Computed values

BiSb3S6 (R3m) by DFT (LDA) => ΔE_f -0.36 eV per atom
HfNbN2 (P-6m2, #187) by DFT-PBE => compression modulus 282 GPa
NaAg2PS4 (I-42m, #121), -3.6% uniaxial deformation along [001] by DFT (LDA) => volume 20.7 A^3/atom
Ni3Cu3Al2 (Pmm2, #25), fixed Ni3Cu3Sn2 cell by r2SCAN+rVV10 => N(E) within ~0.2 eV of E_F 0.550 states/eV per atom
AgInSSe (I2_12_12_1, #24) by MACE-MPA-0 (machine-learned potential) => ΔE_f -0.44 eV per atom
MoP2 (C2/m) by DFT-PBEsol => volume 14.3 A^3/atom
FeNbO4 (Cmmm, #65), opposite spins on successive (110) layers by DFT (LDA) => volume 10.7 A^3/atom; vs measured: FeNbO4 (P2/c): volume 10.82 Å³/atom (diffraction)
Ba2TiSnO6 (Fm-3m, #225), under 6 GPa by DFT-HSE06 => theoretical minimum direct band gap 4.847 eV
TiPtS2Se2 (P-3m1) by rev-vdW-DF2 => volume 20.3 A^3/atom
ZrNb3C4 (R-3m, #166) by PET-MAD-S 1.6 (machine-learned potential) => ΔE_f -0.79 eV per atom
MnCrO3 (R3, #146) by DFT-PBE => ΔE_f -1.80 eV per atom
stishovite (SiO2) by DFT-PBEsol => theoretical minimum direct band gap 5.354 eV; vs measured: optical gap 8.75 eV (single crystal, 290 K, optical absorption threshold)
delta-GaSe (P63mc) by MACE-MPA-0+D3(BJ) (machine-learned potential) => compression modulus 37 GPa; vs measured: GaSe (P-6m2): bulk modulus 34 GPa (give or take 2, by compression)
IrPd2NiSi4 (Pm, #6) by DFT-PBE => N(E) within ~0.2 eV of E_F 0.241 states/eV per atom
W2TeO9 (Cm, #8) by DFT-r2SCAN (remark: doubtful: it includes the strain energy of another functional's geometry) => ΔE relative to the Cmmm configuration -12.42 meV/atom
ordered Sc0.6In0.4N (R-3m, #166), (0001)-plane biaxial strain: +1.5% by DFT-HSE06 => theoretical minimum direct band gap 3.208 eV
Ga4Al2N3As3 (P3m1, #156) by DFT-PBEsol => N(E) within ~0.4 eV of E_F 0.095 states/eV per atom
AgBi2 (I4/mmm) by r2SCAN+D3(BJ) => N(E) within ~0.2 eV of E_F 0.505 states/eV per atom, average Fermi velocity 9.597 10⁵ m/s
Ta3NbC4 (Pmmm) by PET-MAD-S 1.6 (machine-learned potential) => ΔE_f -0.73 eV per atom
BiSbTe3, 2D form, uniaxial ΔL/L_0 = -0.75% along the in-plane direction orthogonal to a shortest lattice vector by TPSS => EA 4.23 eV
ordered W0.75Mo0.25S2 (Imm2, #44), +1% uniaxial deformation along [100] by GFN1-xTB (tight binding) => direction-averaged hole mass m_h (harmonic mean) 1.008 m_0
ZrNb7N8 (C2/m, #12), (010)-plane biaxial strain: +1% by DFT-r2SCAN => N(E) within ~0.4 eV of E_F 0.362 states/eV per atom
ordered Mg0.5Cd0.5Cl2, 2D form by DFT-PBE => EA 3.56 eV
GdPtHgMg (F-43m) by DFT-PBE => theoretical band gap 0.00 eV